Within rVV10, Sn2TiSiO6 [R3] (on the lattice of Sn2HfSiO6) is found to have a frequency of the lowest Γ-point optical mode (negative values denote imaginary frequencies) of 100.7 cm^-1.
Pb4SnSe2Te3 [R3m] (-3% biaxial strain in the (0001) plane) was studied in GFN1-xTB (tight binding), where its E$_{strained}$ − E$_{unstrained}$ equals 12.31 meV/atom and its average in-plane stress (σ$_{xx}$ + σ$_{yy}$)/2 (tensile > 0) equals -2.227 GPa.
Within r2SCAN, CaLa2Te3 [P-3m1] (+1.8% shear strain between [0001] and [1-100]) is found to have a computed bandgap of 0.00 eV.
Within r2SCAN, tetragonal Cu$_2$Ge$_4$NbV [P4mm] is found to have a formation energy from the elements of -0.19 eV per atom.
trigonal Al$_3$InP$_2$Sb$_2$ [P3m1] was studied in PET-MAD-S 1.6 (machine-learned potential) (remark: without LO-TO splitting), where its highest-frequency Γ mode without LO–TO splitting equals 427 cm^-1.
tetragonal GaSnTi$_2$ [I$\bar{4}$m2] was studied in rSCAN, where its electronic density of states near the Fermi level (within about 0.2 eV) equals 0.606 states/eV per atom and its Fermi velocity averaged over the Fermi surface equals 3.575 10⁵ m/s.
monoclinic S$_5$SeW$_2$Zr [Cm] (+1.5% (001) biaxial strain) was studied in r²SCAN+rVV10, where its cell length a equals 13.72 Å, its unit-cell parameter b equals 3.388 Å, its cell parameter along the c axis equals 8.564 Å, its crystallographic density D$_x$ equals 6.218 g/cc, its average nearest-neighbour interatomic distance equals 2.460 Å and its shortest W–X distance (X in the first shell) equals 2.382 Å.
triclinic GaPSSe$_3$ [P1] was studied in HSE06, where its computed bandgap equals 2.57 eV.
Within r²SCAN+D3(BJ), Al6P2AsSb3 [P3m1] (+3% biaxial strain in the (11-20) plane) is found to have an E$_{strained}$ − E$_{unstrained}$ of 19.93 meV/atom and an average in-plane stress (σ$_{xx}$ + σ$_{yy}$)/2 (tensile > 0) of 4.163 GPa.
monoclinic Ca$_2$S$_2$Se [C2/m] was studied in PBEsol, where its hole effective mass m$_h$* harmonically averaged over directions equals 0.564 mₑ.
Within r2SCAN, CaGe2Ir2 [I4/mmm] is found to have a volume per atom of 18.5 Å³ per atom.
Within PBEsol, rhombohedral GdKTe$_2$ [R$\bar{3}$m] (uniaxial strain ε = -0.8% along [0001]) is found to have a cell length a of 4.471 Å, a cell parameter along the c axis of 24.08 Å, a crystallographic density D$_x$ of 5.396 g/cc, an average nearest-neighbour interatomic distance of 3.185 Å, a shortest Te–X distance (X in the first shell) of 3.091 Å and a first-shell Te bond distance (max.) of 3.466 Å. When unstrained GdKTe2 (R-3m) is measured, a = 4.497 Å (single crystal, single-crystal X-ray diffraction).
delafossite ScCuO2 [R-3m] was studied in r2SCAN, where its cell length a equals 3.224 Å, its cell parameter along the c axis equals 17.10 Å, its crystallographic density D$_x$ equals 4.548 g/cc and its average nearest-neighbour interatomic distance equals 1.902 Å. As measured, it has a = 3.22, c = 17.1 Å (3-layer polytype, powder).
Within PET-OMat-S (machine-learned potential), monoclinic Al$_6$MoTi$_4$W [C2/m] is found to have a frequency of the lowest Γ-point optical mode (negative values denote imaginary frequencies) of 112.7 cm^-1.
Within HSE06, Sc3PdO [I4/mcm] (remark: doubtful: it includes the strain energy of another functional's geometry) is found to have a formation energy from the elements of -1.73 eV per atom.
Within LDA, MgZrZn2 [Amm2] is found to have a formation energy from the elements of -0.18 eV per atom.
tetragonal K$_2$O [P4$_2$/mnm] was studied in PBEsol, where its formation energy from the elements equals -1.04 eV per atom. Experimentally, K2O (anti-fluorite, Fm-3m) has a formation enthalpy of -86.4 kcal/mol (298 K).
Within vdW-DF3-opt2, hexagonal GaSSeTl [P6$_3$mc] is found to have a frequency of the lowest Γ-point optical mode (negative values denote imaginary frequencies) of 14.77 cm^-1.
Al2CO [P-4m2] was studied in PBEsol, where its longitudinal sound velocity v$_l$ (polycrystalline) equals 9.542 km s⁻¹, its aggregate shear-wave velocity V$_S$ equals 5.486 km s⁻¹ and its Θ$_D$ (elastic) equals 812.4 K.
cubic InPd$_3$ [Pm$\bar{3}$m] was studied in HSE06, where its formation energy from the elements equals -0.61 eV per atom. In experiments on InPd3 (I4/mmm), the formation enthalpy is -212.6 kJ/mol, or -0.5509 eV/atom (powder, 320 K, liquid-tin solution calorimetry).
Within r²SCAN+rVV10, trigonal Mo$_3$Se$_2$Te$_6$Ti [P3m1] (uniaxial strain ε = -2% along [1$\bar{1}$00]) is found to have a frequency of the lowest Γ-point optical mode (negative values denote imaginary frequencies) of 14.25 cm^-1.
Within HSE06, MgHgS2 [R-3m] (at 2 GPa) is found to have a computed bandgap of 2.42 eV.
Rh2Pd3 [I4/mmm] was studied in WC (remark: doubtful: it includes the strain energy of another functional's geometry), where its formation energy from the elements equals 0.09 eV per atom.
Within MS1, MgAuPd2 [P4/mmm] is found to have a computed bandgap of 0.00 eV.
Within PET-OMAD-S (machine-learned potential), orthorhombic Mo$_2$Si$_4$TaTi [Pmm2] (remark: without LO-TO splitting) is found to have a highest-frequency Γ mode without LO–TO splitting of 430 cm^-1.
CaZn3Se3Te [R3m] was studied in r2SCAN (remark: doubtful), where its mean high-frequency relative permittivity equals 6.026 and its zero-frequency electronic refractive index (directional average) equals 2.455.
Within PET-OMat-S (machine-learned potential), SrCaPb2TeS3 [Pm] is found to have a formation energy from the elements of -1.22 eV per atom.
Within r2SCAN, Ir4PdAuZn6 [I4/mmm] (-1% uniaxial strain along [001]) is found to have an average transverse strain of 0.382 %.
MoSi2-type PdTi$_2$ was studied in EAM (force field) (remark: without LO-TO splitting), where its highest-frequency Γ mode without LO–TO splitting equals 252 cm^-1.
Within TASK, tetragonal CdLi$_2$O$_4$Pb [I$\bar{4}$2m] (remark: doubtful) is found to have a hole effective mass m$_h$* harmonically averaged over directions of 1.291 mₑ.
Within PBEsol, rhombohedral Al$_7$As$_3$P$_2$Sb$_2$ [R3m] (+3% (10$\bar{1}$0) biaxial strain) is found to have an E$_{strained}$ − E$_{unstrained}$ of 17.57 meV/atom and an average in-plane stress (σ$_{xx}$ + σ$_{yy}$)/2 (tensile > 0) of 3.804 GPa.
orthorhombic Br$_2$Cl$_2$Cs$_2$I$_2$Sn [Fmmm] was studied in r2SCAN, where its effective mass of electrons equals 0.41 mₑ.